DFT results

We ran r²SCAN+rVV10 on In2TeS5 (P-1) and found that its volume is 26 Å³/atom.
We ran r²SCAN+rVV10 on orthorhombic InAlBi2 (Pccm) and found that its net magnetic moment is 0.0 μB/atom.
When a monoclinic LiPt2Al(10-1) slab (P21) is calculated with DFT (r2SCAN), the surface energy is 1.2 J/m2.
When BaCdOS (I-4m2) is calculated with DFT (r2SCAN), the volume is 22 Å³/atom.
We ran r²SCAN+U on triclinic Sr16Cu8O23 (P-1) and found that its bulk modulus is 102 GPa.
We ran a learned potential, on a structure that the potential relaxed and DFT didn't on rhombohedral LiMgBe3P3 (R3m) and found that its volume by a learned potential, on a structure that it relaxed and DFT didn't is 13.39 Å³ per atom, its formation energy by a learned potential, on a structure that it relaxed and DFT didn't is -0.561 eV per atom and its energy above rivals by a learned potential, on a structure that it relaxed and DFT didn't is 70 meV per atom.
When β-V2O5 is calculated with hybrid DFT (HSE06), the calculated least direct gap is 3.21 eV. Measurements on V2O5 (Pmmn) find a smallest direct gap of 2.3 eV (powder, diffuse reflectance).
We ran DFT (r2SCAN) on trigonal FeAlTiTe4 (P3m1) and found that its net magnetic moment is 0.0 μB/atom.